Simulation summary

L10 FeNi [No. 123]; rSCAN; magnetic moment: 1.7 Bohr magnetons per atom [experiment: Fe0.5Ni0.5 (alloy, Fm-3m): saturation moment per atom = 1.65 μB (magnetisation)]
CrNbCSi [R3m]; GGA-PBE; magnetic moment: 0.4 Bohr magnetons per atom
Pt4GeV [No. 187], -2.4% biaxial strain in the (0001) plane; GGA-PBEsol; magnetic moment: 0.2 Bohr magnetons per atom
SrFeCO2 [P4/mmm]; GGA-PBEsol; magnetic moment: 0.3 Bohr magnetons per atom
Ti2NbVO8 [C2/m], at 3 GPa; LDA; magnetic moment: 0.2 Bohr magnetons per atom
VPtS4 [P2/m], at 6 GPa; SCAN; magnetic moment: 0.2 Bohr magnetons per atom
FeCo [No. 164], -0.5% biaxial strain in the (10-10) plane; GGA-PBEsol (remark: doubtful); magnetic moment: 0.0 Bohr magnetons per atom [experiment: unstrained FeCo (Pm-3m): saturation moment per atom = 2.42 μB (ordered alloy)]
Mn2SeTe [No. 10], -3% uniaxial strain along [001]; PBEsol+U; magnetic moment: 0.0 Bohr magnetons per atom
ReTiS4 [No. 187], on the lattice of WReS4; rev-vdW-DF2; magnetic moment: 0.1 Bohr magnetons per atom
WMnPAs [No. 156]; r²SCAN+rVV10 (remark: not the ground state); magnetic moment: 0.6 Bohr magnetons per atom
CaCu5-type Co5La; GGA-PBEsol; magnetic moment: 1.1 Bohr magnetons per atom [experiment: net moment = 1.41 μB/atom (at 4.2 K, by magnetisation measurements)]
FeRuCTe [No. 31]; GGA-PBE (remark: not the ground state); magnetic moment: 0.3 Bohr magnetons per atom
TiTaO4 [Cmmm]; PW91+SOC; magnetic moment: 0.1 Bohr magnetons per atom
Cr2O3 [No. 167], +2% biaxial strain in the (10-10) plane, other dimensions held; GGA-PBEsol; magnetic moment: 0.0 Bohr magnetons per atom
SrCo2As2 [I4/mmm]; GGA-PBEsol; magnetic moment: 0.2 Bohr magnetons per atom
V2AsPO8 [No. 82]; GGA-PBEsol; magnetic moment: 0.3 Bohr magnetons per atom